With revTPSS, we obtain for FeB-type MnB in Pnma a volume of 8.2 Å^3/atom. Experiment gives it a volume of 8.59 Å³/atom (300 K, diffraction).
Calculations on AgBiP<sub>2</sub>Se<sub>6</sub> in R-3 with optB88-vdW yield a calculated bandgap of 1.07 eV. As measured, it has a band gap of 1.4 eV (powder, 295 K, diffuse reflectance).
With AM05, we obtain for sodium chlorate in P2<sub>1</sub>3 a volume of 15.0 Å^3/atom. In experiments on NaClO3 (P213), the volume is 14.12 Å³/atom (diffraction).
With G0W0@r²SCAN, we obtain for orthorhombic SZO in Pnma (at the r²SCAN equilibrium geometry) a calculated minimum direct energy gap of 5.93 eV.